How well do first-principles methods describe C9H6OS (Pc)?

Volume: calculated: r2SCAN+rVV10 10.32 Å³/atom | lab: 10.99 Å³/atom (293 K, diffraction)